1T-NbSe2 [P-3m1]
functional: r2SCAN+D3(BJ)
V/N: 21.9 Å3/atom
measured: NbSe2 (P-6m2): volume 21.56 Å³/atom (diffraction)

Hf8AlGaGe2B4 [Imm2]
functional: r2SCAN meta-GGA
V/N: 17.4 Å3/atom

ThIr2Ge2 [P4/nmm]
functional: SevenNet-l3i5 (machine-learned potential)
V/N: 18.7 Å3/atom

Mg2AgInS4 [Fmm2]
functional: PET-OMat-S (machine-learned potential)
V/N: 24.1 Å3/atom